Simulation summary

Within GGA-PBEsol, rock-salt NSc (ε_biax = -2.25% in the (001) plane, all other strains zero) is found to have a lowest optical phonon at the zone centre (negative if imaginary) of 292.5 cm⁻¹.
Within HSE, MgSnN2 (P3m1) is found to have a calculated band gap of 0.57 eV. As measured, MgSnN2 (alloy, Fm-3m) has a band gap of 2.3 eV.
Cd3Zn3C2Te2 (Cmm2) (+2.4% biaxial strain in the (001) plane) was studied in GGA-PBE, where its longest distance from Te to its first shell of neighbours equals 2.925 Å and its strain normal to the (001) plane equals -2.210 %.
Within r²SCAN, PdCrO2 (C2/m) is found to have a net moment of 0.00 μB/atom.
Within CHGNet 0.3.0 (machine-learned potential), 2H-AlCuO₂ (No. 194) (-3% uniaxial deformation along [0001]) is found to have a volume of 10.1 Å³/atom. Experiment gives unstrained AlCuO2 (P63/mmc) a volume of 9.99 Å³/atom (diffraction).
Within revPBE, Li₄NbO₈Zn₃ (No. 166) is found to have an energy of formation of -1.80 eV/atom.
AlC₂Ta₃ MAX phase was studied in GGA-PBEsol, where its volume equals 13.1 Å³/atom. Experimentally, it has a volume of 13.32 Å³/atom (293 K, diffraction).
ordered ZnTe₀.₂₅Se₀.₇₅ (No. 215) was studied in GGA-PBE, where its energy of formation equals -0.63 eV/atom.
AlBIn₂N₄ (No. 82) (-1% biaxial strain parallel to (001)) was studied in PET-MAD-S 1.6 (machine-learned potential), where its volume equals 11.0 Å³/atom.
Within PET-MAD-S 1.6 (machine-learned potential), Ba2LaTaO6 (C2/m) (-2% biaxial strain in the (001) plane) is found to have a volume of 15.8 Å³/atom.
Within MACE-MPA-0 (machine-learned potential), BiO₄Ta (No. 65) is found to have a volume of 14.6 Å³/atom. When BiO4Ta (Pnna) is measured, the volume is 13.72 Å³/atom (diffraction).
C15 W₂Zr (+2.25% biaxial strain parallel to (001)) was studied in GGA-PBE, where its calculated band gap equals 0.00 eV. Experimentally, unstrained W2Zr (Fd-3m) has a band gap of 0 eV (a metal, no gap).
Ge₂HfSi (No. 115) was studied in PET-OMat-S (machine-learned potential), where its lowest optical phonon at the zone centre (negative if imaginary) equals 51.08 cm⁻¹.
Within mBJ, ordered Mg₀.₂Zn₀.₈O (No. 160) is found to have a calculated band gap of 2.72 eV. As measured, Mg0.2Zn0.8O (wurtzite, P63mc) has a band gap of 3.58 eV (film, 300 K, UV-Vis transmittance and reflectance).
ordered ZnS₀.₅Se₀.₅ (No. 156) (P3m1 atomic arrangement with 12% mixed pairs) was studied in Stillinger-Weber (force field), where its energy relative to the P63mc order equals -3.308 meV/atom.
ordered Ti₀.₇₅Zr₀.₂₅O₂ (No. 25) was studied in GGA-PBEsol, where its calculated smallest direct gap equals 2.960 eV.
Within SCAN, a two-dimensional structure of MoS₆W₂ is found to have an ionization energy of 5.98 eV.
Within r2SCAN+D3(BJ), Mo₃S₈Ti (No. 187) (-1% biaxial strain parallel to (0001)) (remark: doubtful: the average over energy may be far from the value at the Fermi level itself, and can even change the other way) is found to have a density of states within about 0.4 eV of the Fermi level of 0.112 states/eV per atom.
Within GGA-PBE, TiWO5 (Amm2) is found to have a longest distance from O to its first shell of neighbours of 2.030 Å.
Within GGA-PBEsol, B1 CTa is found to have a density of 14.61 g/cm³, a mean distance to the nearest neighbour of 2.222 Å, a lattice constant a of 4.443 Å and a mean distance from the Ta site to its 6 nearest neighbours of 2.222 Å. As measured, it has a density of 14.5 g/cm³ (fcc) and a = 4.456 Å.
GeHfN₂ (No. 166) was studied in PBE0, where its calculated smallest direct gap equals 2.331 eV.
ordered Sr₀.₅Ca₀.₅PbO₃ (No. 121) was studied in LDA (remark: doubtful: it includes the strain energy of another functional's geometry), where its energy of formation equals -2.02 eV/atom.
RuPtCu2Al8 (C222) was studied in GGA-PBEsol (remark: doubtful: it includes the strain energy of another functional's geometry), where its energy of formation equals -0.37 eV/atom.
Within PET-OMat-S (machine-learned potential), CNbSiZr (No. 160) is found to have a shear modulus (Hill average) of 37.60 GPa, a Young's modulus (Hill average) of 104.4 GPa, an elastic constant C11 of 233.6 GPa, an elastic constant C12 of 105.0 GPa, an elastic constant C13 of 125.8 GPa and an elastic constant C33 of 224.6 GPa.
Hg₃S₂Se (No. 5) was studied in PBE+D3, where its hole mass (harmonic mean over directions) equals 1.393 m_e.
Ag₂Cu₂OS (No. 35) (-3% uniaxial deformation along [100]) was studied in GGA-PBE, where its mean electron mass equals 0.61 m_e.
Within LDA, N₃NbTaV (No. 156) (-1.5% uniaxial deformation along [0001]) is found to have a lattice constant a of 2.859 Å, a lattice constant c of 8.157 Å, a density of 10.55 g/cm³, a mean distance to the nearest neighbour of 2.123 Å, a shortest distance from V to its first shell of neighbours of 2.077 Å and a longest distance from V to its first shell of neighbours of 2.083 Å.
Mo₂S₈VW (No. 156) (+1.5% biaxial strain parallel to (0001)) was studied in PBE+D3(BJ), where its strain normal to the (0001) plane equals -0.492 %.
ordered In₀.₈Al₀.₂Sb (No. 8) was studied in GGA-PBE, where its volume equals 35.1 Å³/atom.
KNbO₆SrW (No. 216) was studied in GGA-PBE, where its density of states within about 0.2 eV of the Fermi level equals 0.243 states/eV per atom.
Within GFN1-xTB (tight binding), beta-ClCu is found to have a calculated smallest direct gap of 1.786 eV. When ClCu (F-43m) is measured, the band gap is 3.4 eV (0 K).
Within GGA-PBEsol, a two-dimensional structure of Al₂GaIn₃Se₆ (in-plane strain: +0.75%, biaxial) (remark: doubtful) is found to have an ionization energy of 6.15 eV.